DFT results

[r2SCAN meta-GGA] barium tin oxide (space group P6₃/mmc, hexagonal): V/N = 14.7 Å³ per atom; vs measured: BaSnO3 (Pm-3m): volume 13.87 Å³/atom (diffraction)
[DFT (PBE)] rhodium disulfide (space group Pnnm, orthorhombic): near-Fermi-level density of states (DOS, window half-width ≈ 0.2 eV) = 0.726 states/eV per atom
[PET-OMat-S (machine-learned potential)] CsAg3S2 (space group C2/m): frequency of the lowest Γ-point optical mode (negative values denote imaginary frequencies) = 33.00 cm-1
[MACE-MPA-0 (machine-learned potential)] SnCdGe₂O₇ (space group C2, monoclinic): G_VRH = 41.91 GPa, polycrystalline Young's modulus (Hill) = 112.9 GPa, Poisson's ratio (Hill) = 0.347, polycrystalline longitudinal sound velocity = 5.699 km s⁻¹, S-wave velocity of the polycrystalline material = 2.759 km s⁻¹, elastic Debye temperature θD = 388.8 K
[DFT (PBEsol)] FeRuBi₂O₆ (space group R3, rhombohedral), (0001) in-plane biaxial strain of -2.4%: near-Fermi-level density of states (DOS, window half-width ≈ 0.2 eV) = 0.661 states/eV per atom, spin polarization around the Fermi energy = 28.60 %, maximum atom-resolved spin moment = 3.592 Bohr magnetons, strain energy = 9.826 meV/atom, average in-plane stress (σxx + σyy)/2 (tensile > 0) = -5.164 GPa
[HSE06@PBE] 10H-silicon carbide (space group P3m1, trigonal), +3.6% equibiaxial strain in (0001), other strain components zero: computed energy band gap = 2.73 eV; vs measured: unstrained SiC (4H, P63mc): band gap 3.26 eV (indirect)
[rSCAN] PtFeSr (space group Imma, orthorhombic): near-Fermi-level density of states (DOS, window half-width ≈ 0.2 eV) = 0.551 states/eV per atom, spin polarization around the Fermi energy = -54.07 %, maximum atom-resolved spin moment = 2.920 Bohr magnetons
[r2SCAN meta-GGA] Ge₇Si₅ (space group P3m1, trigonal): computed energy band gap = 0.38 eV
[PBE+D3(BJ)] W₂S₃Se (space group P3m1, trigonal), pressure: 3 GPa (remark: without LO-TO splitting): maximum zone-center phonon frequency (no LO-TO splitting) = 439 cm-1
[DFT (PBE)] Pt₂CoSi₆ (space group I4/mmm, tetragonal): C33 = 223.4 GPa, C44 = 50.06 GPa
[PET-OMAD-S (machine-learned potential)] GaSc₂N₃ (space group I4/mmm, tetragonal), using the Sc₂InN₃ cell parameters: C44 = 141.2 GPa, Poisson's ratio (Hill) = 0.188, polycrystalline longitudinal sound velocity = 7.596 km s⁻¹, S-wave velocity of the polycrystalline material = 4.711 km s⁻¹, elastic Debye temperature θD = 682.5 K
[HSE06 hybrid DFT] Ti₄S₄Te₃Se, nanosheet: computed smallest valence-to-conduction band gap at the same k-point = 0.151 eV